Simulation summary

We ran r²SCAN on KNi2In9 (P6/mmm, no. 191) and found that its average volume per atom is 23.9 Å^3/atom. In the lab, it shows a volume of 23.64 Å³/atom (293 K, diffraction).